DFT results

formula  space group  theory  remark  heat of formation [eV atom⁻¹]  expt.
In3Ni2  Immm  BEEF-vdW  -  0.1  In3Ni2 (P-3m1): formation enthalpy = -104 kJ/mol (at 298 K)
Co4MnFe3  Im-3m  PET-OMat-S (machine-learned potential)  -  -0.1  -
TaRu3In2  P4/mmm  HSE  -  -0.4  -
Ba2InGaO5  Ima2  r²SCAN  doubtful  -2.5  -
CaCd2Zn2S5  R3m  DFT-LDA  -  -1.0  -
Y2CdCu  P4/mmm  GGA-PBEsol  -  -0.2  -
PbSn2ZnSe4  Cm  GGA-PBEsol  -  -0.5  -
MoNiGa  I4mm  GGA-PBEsol  -  -0.2  -
ZrCuSi  P-6m2  GGA-PBEsol  -  -0.7  -
In2BAs2Sb  Imm2  WC  -  0.0  -
Ag2LaZn3  P6/mmm  r2SCAN-L  -  -0.3  -
CdHgZn3S5  R3m  GGA-PBEsol  -  -0.6  -
FrCu3S2  P-3m1  r2SCAN+SOC  -  -0.6  -
Cs2Li4BiSb  Pmm2  DFT-LDA  doubtful: it includes the strain energy of another functional's geometry  -0.6  -
YTi2  R-3m  r²SCAN  -  0.3  -
Ag3AsSe4  P-43m  AM05  -  0.0  -